1. ZnWO4 [P2/c]: DFT-r2SCAN formation energy per atom -2.14 eV/atom [experiment: formation enthalpy -1231 kJ/mol (298 K, Kubaschewski's thermochemical tables)]
2. rhombohedral Ti8C5 (titanium carbide) [R-3m, no. 166]: DFT-r2SCAN formation energy per atom -0.85 eV/atom
3. GeSb12O20 [I23]: DFT-r2SCAN formation energy per atom -1.38 eV/atom
4. Cd4O3S [I-42m]: DFT-r2SCAN formation energy per atom -1.05 eV/atom
5. alpha-zinc metaphosphate [C2/c, no. 15]: DFT-r2SCAN formation energy per atom -2.22 eV/atom [experiment: ZnP2O6 (phase not stated): formation enthalpy -497.9 kcal/mol (single crystal, 298.15 K)]
6. orthorhombic V5GaC2 (vanadium gallium carbide) [Immm, no. 71]: DFT-r2SCAN formation energy per atom -0.48 eV/atom
7. cubic intermetallic PdIn2 [Fm-3m, no. 225]: DFT-r2SCAN formation energy per atom -0.48 eV/atom
8. cubic Sc3TiN4 (scandium titanium nitride) [Pm-3m, no. 221]: DFT-r2SCAN formation energy per atom -2.10 eV/atom
9. Zn5TeSe4 [I-4]: DFT-r2SCAN formation energy per atom -0.78 eV/atom
10. hexagonal V2GaC (vanadium gallium carbide) [P6_3/mmc, no. 194]: DFT-r2SCAN formation energy per atom -0.59 eV/atom
11. trigonal BaSr2MgSi2O8 [P-3m1, no. 164]: DFT-HSE06 formation energy per atom -3.09 eV/atom
12. YNiGeSi [Cmcm]: DFT-r2SCAN formation energy per atom -0.84 eV/atom
13. hexagonal YCuSi (yttrium copper silicide) [P6_3/mmc, no. 194]: DFT-r2SCAN formation energy per atom -0.74 eV/atom
14. β-lithium phosphate: DFT-HSE06 formation energy per atom -2.51 eV/atom [experiment: formation enthalpy -2096 kJ/mol, or -2.715 eV/atom (powder, 298.15 K, evaluated thermochemical data)]
15. hexagonal intermetallic BaTl2 [P6_3/mmc, no. 194]: optB86b-vdW formation energy per atom -0.44 eV/atom
16. rhombohedral LiSnCl3 (lithium tin trichloride) [R3c, no. 161]: DFT-HSE06 formation energy per atom -1.40 eV/atom
17. CaMgB2O5 [P21/c]: DFT-HSE06 formation energy per atom -2.84 eV/atom
18. cubic La6TbTe8 (lanthanum terbium telluride) [Fm-3m, no. 225]: DFT-r2SCAN formation energy per atom -1.83 eV/atom
19. triclinic Ge8Se7S [P-1, no. 2]: r2SCAN+D4 formation energy per atom -0.23 eV/atom
20. orthorhombic intermetallic CaAuIn2 [Cmcm, no. 63]: optB86b-vdW formation energy per atom -0.56 eV/atom
21. orthorhombic CsTeF5 (cesium pentafluorotellurate(IV)) [Pnma, no. 62]: r2SCAN+rVV10 formation energy per atom -2.63 eV/atom
22. tetragonal PbBiO2I (lead bismuth oxyiodide) [I4mm, no. 107]: r2SCAN+rVV10 formation energy per atom -1.25 eV/atom
23. BaGdPd4Si4 [P4/mmm]: DFT-r2SCAN formation energy per atom -0.80 eV/atom
24. cubic CdBe3Te4 (cadmium beryllium telluride) [P-43m, no. 215]: DFT-r2SCAN formation energy per atom -0.42 eV/atom